DFT results

With r2SCAN+rVV10, we obtain for triclinic C₁₀H₇ClN₄ [No. 2] a mean Bader charge (C) of 0.16 e, a mean Bader charge (H) of 0.06 e, a mean Bader charge (N) of -0.44 e and a mean Bader charge (Cl) of -0.25 e.
With DFT (r2SCAN), we obtain for hexagonal Y₃CrAl₃Sn₂ [No. 189] an electrons per atom (filled shells, Sn 5s) of 1.2, a band centre from the Fermi level (filled shells, Sn 5s) of -7.97 eV, an electrons per atom (filled shells, Sn 5p) of 3.0 and a band centre from the Fermi level (filled shells, Sn 5p) of -2.71 eV.
Calculations on hexagonal MnNiP [No. 189] with DFT (r2SCAN) yield a magnetic moment of 0.00 μB per atom.
With hybrid DFT (HSE06), we obtain for orthorhombic SbP₂O₇ [No. 33] a calculated least direct gap of 4.00 eV, a calculated band gap with spin-orbit coupling of 3.98 eV and a calculated least direct gap with spin-orbit coupling of 4.00 eV.
Calculations on tetragonal YCoSiN [No. 129] with DFT (r2SCAN) yield an elastic constant (C11) of 246 GPa, an elastic constant (C12) of 117 GPa, an elastic constant (C13) of 127 GPa, an elastic constant (C33) of 343 GPa, an elastic constant (C44) of 84.7 GPa and an elastic constant (C66) of 107 GPa.
With r2SCAN+rVV10, we obtain for C13H12O5 [P21] an electron density of states mass of 2.9 m_e, an effective density of conduction states at 300 K of 1.2e+20 per cm³, a distance to the next conduction band of 0.71 eV, a hole mass of 15 m_e, a hole density of states mass of 9.0 m_e and an effective density of valence states at 300 K of 6.7e+20 per cm³.
With r2SCAN+U, we obtain for monazite-type CePO₄ a volume of 12.6 Å³ per atom. Measurements on it find a volume of 12.48 Å³/atom (diffraction).
With DFT (r2SCAN), we obtain for tetragonal BaMg₆Cd₂ [No. 123] a mean Bader basin volume (Ba) of 30.8 Å³, a mean Bader basin volume (Mg) of 19.3 Å³ and a mean Bader basin volume (Cd) of 44.9 Å³.